Computed values

P4/nmm thulium oxyiodide (001) with a F-43m boron phosphide (110) overlayer by r2SCAN+rVV10 with HSE06 band edges (remark: 4f levels left out) => valence offset (film less substrate) 0.395 eV, conduction offset (film less substrate) -1.67 eV
rutile GeO<sub>2</sub> by G0W0 with spin-orbit coupling => calculated band gap 4.40 eV; vs experiment: band gap = 4.68 eV (rutile, 10 K, optical absorption)
In<sub>0.125</sub>Ga<sub>0.875</sub>As<sub>0.8125</sub>P<sub>0.1875</sub>/In<sub>0.4375</sub>Al<sub>0.3125</sub>Ga<sub>0.25</sub>As<sub>0.3125</sub>P<sub>0.6875</sub> on a (001) GaAs substrate by HSE06 with spin–orbit coupling => electron barrier from the first layer into the second 0.301 eV, hole barrier from the first layer into the second 0.368 eV, calculated first layer's gap 1.30 eV, calculated second layer's gap 1.97 eV
W<sub>3</sub>Ta (space group Immm, orthorhombic) by r2SCAN meta-GGA => shear modulus 131 GPa, Young's modulus 341 GPa